crystal & symmetry & case & functional & remark & maximum zone-center phonon frequency (no LO-TO splitting) [cm^-1] & expt. \\
\hline
hexagonal In1 N1 Zr2 & P6₃/mmc, no. 194 & +1.5% (0001) biaxial strain, out-of-plane dimension fixed & hybrid DFT (HSE06) & without LO-TO splitting & 503 & - \\
hexagonal Al1 Au1 & P6/mmm, no. 191 & - & DFT (r2SCAN) & without LO-TO splitting & 314 & - \\
ScVO4 & Cmcm & - & DFT (r2SCAN) & without LO-TO splitting & 939 & ScVO4 (I41/a): highest zone-centre phonon 826.1 cm⁻¹ (powder, Raman) \\
orthorhombic ordered SrMgSi₀.₅Ge₀.₅ & Pmc2₁, no. 26 & - & DFT (r2SCAN) & without LO-TO splitting & 271 & - \\